Tl2TiBr6 (space group C2/m), fixed Tl2ZrBr6 cell by PET-MAD-S 1.6 (machine-learned potential) (remark: without LO-TO splitting) -> maximum zone-center phonon frequency (no LO-TO splitting) 243 cm^-1
Ta2P (space group P-62m) by PET-OMat-S (machine-learned potential) -> average volume per atom 15.8 Å³ per atom
KNa2ZnH5 (space group Immm), -1.5% biaxial strain parallel to (001), zero out-of-plane strain by r2SCAN (remark: without LO-TO splitting) -> maximum zone-center phonon frequency (no LO-TO splitting) 1351 cm^-1
Zn2Al2S2Se3 (space group P-3m1) by rVV10 -> CBM effective mass 0.27 mₑ
Rb4SnPbAs4 (space group I222) by PET-OMat-S (machine-learned potential) -> average volume per atom 39.2 Å³ per atom
ZrRu2In (space group Fm-3m) by rev-vdW-DF2 -> average volume per atom 17.0 Å³ per atom
K2RbSc3S6 (space group Cm) by PET-MAD-S 1.6+D3(BJ) (machine-learned potential) -> lowest zone-center optical phonon frequency (negative if imaginary) 94.07 cm^-1
Ti4PtLi (space group P4/mmm) by PET-OMat-S (machine-learned potential) -> E_form -0.24 eV/atom
Ta5TiN6 (space group Imm2) by PBEsol -> intrinsic resistivity at 300 K 17.3 micro-ohm cm
SrAg2Te2 (space group P-3m1) by HISS+SOC -> CBM effective mass 0.15 mₑ
RbKCaSnO4 (space group P2/m), (001) plane strained biaxially by -1.5% by HISS -> calculated bandgap 4.84 eV
4H-Cu (space group P6_3/mmc) by EAM (force field) -> structural energy difference ΔE relative to the fcc phase 3.93 meV/atom
Ni3Ge (space group P63/mmc), -2.4% uniaxial strain along [1-100] by r2SCAN+rVV10 -> calculated bandgap 0.00 eV
Ni3SnN (space group Pm-3m) by r2SCAN -> electronic DOS in a window of about ±0.4 eV centered on the Fermi energy 0.524 states/eV per atom, largest normal-mode wavenumber at the simulation cell's Brillouin-zone center 535.3 cm^-1
2H-SnS2 (space group P-3m1), -3% biaxial strain in the (0001) plane by LDA -> calculated minimum direct band gap 1.755 eV [lab value: unstrained SnS2 (P-3m1): smallest direct gap 2.88 eV (optical measurement)]
cinnabar-type HgSe, (11-20) plane strained biaxially by +3% by DD-r2SCANH -> calculated minimum direct band gap 1.810 eV [lab value: unstrained HgSe (F-43m): band gap 0.0 eV (zero-gap material)]
BaCO3 (space group Imm2) by SevenNet-0 (machine-learned potential) -> E_form -2.29 eV/atom [lab value: BaCO3 (SOL-A): formation enthalpy -1216.3 kJ/mol (298.15 K)]
ScGa4N5 (space group I4/m) by r2SCAN -> E_form -0.56 eV/atom
Mg2Cd3S5 (space group R3m), pressurized to 0.5 GPa by r2SCAN+D4 -> relative permittivity εr (electronic contribution, averaged over directions) 4.707, mean long-wavelength refractive index 2.170, double refraction (ne − no) -0.013
Ag2Te2Se (space group C2/m) by r2SCAN (remark: without LO-TO splitting) -> maximum zone-center phonon frequency (no LO-TO splitting) 188 cm^-1
Cs4Sn3PbSb4 (space group P3m1), (10-10) plane strained biaxially by -1.6% by PBEsol -> lowest zone-center optical phonon frequency (negative if imaginary) 30.46 cm^-1
La2NiCuC (space group P4/mmm) by PBEsol -> basal-plane ρλ 16.69 10⁻¹⁶ Ω m², bulk resistivity × MFP, c direction 6.981 10⁻¹⁶ Ω m², polycrystalline Poisson's ratio ν (Hill average) 0.329, speed of sound (longitudinal, polycrystalline) 4.497 km/s, S-wave velocity of the polycrystalline material 2.268 km/s, ΘD (elastic) 279.7 K
LiGaSnS4 (space group I-4) by mBEEF -> directional harmonic mean hole mass ⟨1/mh*⟩⁻¹ 0.792 mₑ
Au6TaNbS8 (space group P-4m2) by r2SCAN+D3(BJ) -> average volume per atom 25.3 Å³ per atom
VCu3 (space group Pm-3m) by SevenNet-l3i5 (machine-learned potential) -> lowest zone-center optical phonon frequency (negative if imaginary) 145.1 cm^-1
Ti4PAsBiSb (space group P2/m), (001) plane strained biaxially by -1.5% by PBEsol -> electronic DOS in a window of about ±0.2 eV centered on the Fermi energy 0.648 states/eV per atom, E_strain 4.039 meV/atom, mean in-plane stress (negative in compression) -2.331 GPa
2H-Si by HSE06 -> calculated minimum direct band gap 1.720 eV [lab value: Si (phase not stated): smallest direct gap 3.4 eV (4.2 K, at the Γ point)]
stannite Ag2CoSnS4 by PET-OMat-S (machine-learned potential) (remark: not the ground state) -> lowest zone-center optical phonon frequency (negative if imaginary) 50.35 cm^-1
TaNbCo3Cu (space group R3m), (0001) plane strained biaxially by +3% by SG4 (remark: without LO-TO splitting) -> maximum zone-center phonon frequency (no LO-TO splitting) 386 cm^-1
Ti2PtNiGe2 (space group R3m) by SCAN+rVV10 -> E_form -0.99 eV/atom
CuIn2SbSe2 (space group I-4m2), on the lattice of CuIn2AsSe2 by r2SCAN -> calculated bandgap 0.00 eV
Cd6TeS5 (space group Cm) by r2SCAN+D3(BJ) -> directional harmonic mean hole mass ⟨1/mh*⟩⁻¹ 0.473 mₑ